{"compound": "VTiHfN3", "space_group": "Imm2", "method": "r2SCAN", "energy of formation [eV per atom]": -1.7}
{"compound": "La3AsS2", "space_group": "Immm", "method": "HSEsol", "bulk modulus [GPa]": 86}
{"compound": "Ta2O5", "space_group": "Pmmn", "system": "-2% uniaxial strain along [001]", "method": "r2SCAN", "lattice constant a [Å]": 3.847, "lattice constant b [Å]": 13.04, "lattice constant c [Å]": 3.799, "density [g/cm³]": 7.704, "mean distance to the nearest neighbour [Å]": 1.926, "shortest distance from O to its first shell of neighbours [Å]": 1.901, "measured": "unstrained Ta2O5 (phase not stated): density = 8.02 g/cm³"}
{"compound": "BaO2", "space_group": "C2/m", "method": "PBEsol", "remark": "doubtful: it relaxed to a cell whose proportions differ from the given one's by over 8%", "volume [Å³ per atom]": 16, "measured": "BaO2 (I4/mmm): volume = 16.52 Å³/atom (diffraction)"}
{"compound": "Ca2CuO3", "space_group": "Immm", "system": "+2% biaxial strain in the (100) plane, other dimensions held", "method": "MS0", "density of states within about 0.2 eV of the Fermi level [states/eV per atom]": 0.117}
{"compound": "TiO2", "space_group": "P21/c", "method": "rigid-ion Morse (force field)", "lowest optical phonon at the zone centre (negative if imaginary) [cm⁻¹]": 22.73}
{"compound": "Al2BeSiN4", "space_group": "I-42m", "method": "HISS", "computed band gap [eV]": 5.5}
{"compound": "Pd5Ta", "space_group": "Cmmm", "method": "HSE06", "remark": "without LO-TO splitting", "top optical phonon [cm⁻¹]": 217}
{"compound": "MgC2", "space_group": "P42/mnm", "method": "RPA@r2SCAN", "energy of formation [eV per atom]": 0.2, "measured": "formation enthalpy = 20 kcal/mol, or 0.289 eV/atom (298 K)"}
{"compound": "NiIr", "space_group": "P4/mmm", "method": "PBEsol+DMFT", "largest lasting moment of a d shell in the paramagnet [μB]": 0.095, "largest instantaneous moment of a d shell [μB]": 1.070, "mass enhancement of the quasiparticles": 1.189}
{"compound": "Al2In4N3Sb3", "space_group": "P3m1", "method": "PBEsol", "lowest optical phonon at the zone centre (negative if imaginary) [cm⁻¹]": 18.00}
{"compound": "Sc2TeSe", "space_group": "P63/mmc", "method": "PBEsol", "elastic constant C33 [GPa]": 134.7, "elastic constant C44 [GPa]": 73.62, "Poisson's ratio (Hill average)": 0.271, "longitudinal speed of sound in a polycrystal [km/s]": 4.998, "transverse speed of sound in a polycrystal [km/s]": 2.801, "elastic Debye temperature [K]": 332.8}
{"compound": "c-BN", "system": "+1.2% uniaxial strain along [111]", "method": "PBEsol", "volume [Å³ per atom]": 6, "measured": "unstrained BN (F-43m): volume = 5.91 Å³/atom (diffraction)"}
{"compound": "GaLi3", "space_group": "Fm-3m", "system": "at 3 GPa", "method": "HSE06", "volume [Å³ per atom]": 15}
{"compound": "Ga4PAs2Sb", "space_group": "I-4", "method": "PBEsol", "mean electron mass [electron masses]": 0.03}
{"compound": "BeO", "space_group": "Pm-3n", "system": "at 15 GPa", "method": "r2SCAN", "lattice constant a [Å]": 4.535, "density [g/cm³]": 2.671, "mean distance to the nearest neighbour [Å]": 1.604, "shortest distance from O to its first shell of neighbours [Å]": 1.604, "longest distance from O to its first shell of neighbours [Å]": 1.604, "change in volume [%]": -7.138, "measured": "BeO (P63mc) at ambient pressure: density = 3000 kg/m³ (300 K)"}
{"compound": "NbRh2Pt", "space_group": "P4/mmm", "method": "r2SCAN", "computed band gap [eV]": 0.0}
{"compound": "Zr4C3N", "space_group": "P4/mmm", "method": "MS0", "volume [Å³ per atom]": 13}
{"compound": "YSeCl", "space_group": "F-43m", "method": "PBEsol+SOC", "mean electron mass [electron masses]": 0.72}
{"compound": "Nb5Zn", "space_group": "Cmmm", "method": "r2SCAN", "density [g/cm³]": 8.449, "mean distance to the nearest neighbour [Å]": 2.798, "lattice constant a [Å]": 4.500, "lattice constant b [Å]": 13.50, "lattice constant c [Å]": 3.430, "mean distance from the Zn site to its 14 nearest neighbours [Å]": 3.003}
{"compound": "TlPtTa", "space_group": "F-43m", "method": "DD-r2SCANH", "computed band gap [eV]": 1.3}
{"compound": "AuPd2Zr", "space_group": "I4/mmm", "method": "HISS+SOC", "volume [Å³ per atom]": 17}
{"compound": "Ru3Cu2Al5", "space_group": "P2/m", "method": "r2SCAN+rVV10", "remark": "doubtful", "density of states within about 0.2 eV of the Fermi level [states/eV per atom]": 0.267}
{"compound": "HfPd", "space_group": "Cmcm", "method": "r2SCAN", "volume [Å³ per atom]": 18}
{"compound": "Ga2S3", "space_group": "Imm2", "system": "-0.5% biaxial strain in the (001) plane", "method": "PBEsol", "remark": "without LO-TO splitting", "top optical phonon [cm⁻¹]": 393, "measured": "unstrained Ga2S3 (Cc): highest zone-centre phonon = 407 cm⁻¹ (powder, Raman scattering)"}
{"compound": "W4VZr", "space_group": "F-43m", "method": "PET-OMAD-S (machine-learned potential)", "longitudinal speed of sound in a polycrystal [km/s]": 4.880, "transverse speed of sound in a polycrystal [km/s]": 2.448, "elastic Debye temperature [K]": 316.8}
{"compound": "Ru3Ta", "space_group": "Pm-3m", "method": "BLYP", "computed band gap [eV]": 0.0}
{"compound": "Sn2RbCsO3", "space_group": "R-3m", "system": "at 1.5 GPa", "method": "r2SCAN", "computed band gap [eV]": 1.2}
{"compound": "InGeCrF6", "space_group": "P3", "method": "rVV10", "lattice constant a [Å]": 5.702, "density [g/cm³]": 3.985, "mean distance to the nearest neighbour [Å]": 2.012}
{"compound": "CsRbH2S2", "space_group": "Pm", "method": "HSE06", "remark": "doubtful: the differences between the cells may be largely numerical noise or rounding; without LO-TO splitting", "top optical phonon [cm⁻¹]": 2684}
{"compound": "RuLaGe3", "space_group": "I4mm", "method": "r2SCAN", "volume [Å³ per atom]": 20}
{"compound": "InCu", "space_group": "P63/mmc", "method": "r2SCAN", "volume [Å³ per atom]": 19}